DFT results

CrPS4 (space group No. 12), -0.75% isotropic strain within the (001) plane by rev-vdW-DF2 => volume 20 Å³ per atom; vs lab value: unstrained CrPS4 (C2): volume 20.16 Å³/atom (diffraction)
Co2Pd (space group P-3m1), -1.5% uniaxial strain along [0001] by PBE => volume 12 Å³ per atom
ZnY6Ag (space group No. 187) by PBE => volume 27 Å³ per atom
rutile SnO2 (space group P42/mnm), -3% uniaxial strain along [001] by PBEsol => volume 12 Å³ per atom; vs lab value: unstrained SnO2 (P42/mnm): volume 11.92 Å³/atom (diffraction)
InC (space group Fm-3m) by PET-MAD-S 1.6 (machine-learned potential) => volume 14 Å³ per atom
cubic SnTiO3 (space group No. 221) by MACE-MPA-0 (machine-learned potential) => volume 12 Å³ per atom
MnTe (space group No. 194), +2% isotropic strain within the (11-20) plane by MACE-MPA-0 (machine-learned potential) => volume 24 Å³ per atom; vs lab value: unstrained MnTe (Fm-3m): volume 26.73 Å³/atom (diffraction)
TiMo3N2 (space group No. 44) by r2SCAN => volume 12 Å³ per atom
Ba2TiSnO6 (space group No. 123), +1% axial strain in the [001] direction by MACE-MPA-0 (machine-learned potential) => volume 14 Å³ per atom
geversite (PtSb2), +2% isotropic strain within the (001) plane by r2SCAN => volume 24 Å³ per atom; vs lab value: unstrained PtSb2 (Pa-3): volume 22.28 Å³/atom (diffraction)
ZnNiPCl (space group I-4m2), at 1.5 GPa by PBE => volume 17 Å³ per atom
ordered Sn0.5Ge0.25Si0.25 (space group No. 160) by MACE-MPA-0 (machine-learned potential) => volume 28 Å³ per atom